Tl2PbSnSe4 (C2); a Pourbaix diagram (r2SCAN+rVV10, with tabulated energies of ions and oxides); maximum percentage of non-O, non-H atoms lost to dissolution or gas evolution at pH 7 from −0.7 to 0.7 V 88 %; volume ratio of oxygen-containing solid products to the parent phase at its least stable potential between −0.7 and 0.7 V at pH 7 0.2; maximum Pourbaix decomposition energy at pH 7 from −0.7 to 0.7 V 0.64 eV/atom
Ba2Bi2O2S3 (C2/m); a Pourbaix diagram (r2SCAN+rVV10, with tabulated energies of ions and oxides); maximum percentage of non-O, non-H atoms lost to dissolution or gas evolution at pH 7 from −0.7 to 0.7 V 71 %; volume ratio of oxygen-containing solid products to the parent phase at its least stable potential between −0.7 and 0.7 V at pH 7 0.5; maximum Pourbaix decomposition energy at pH 7 from −0.7 to 0.7 V 1.45 eV/atom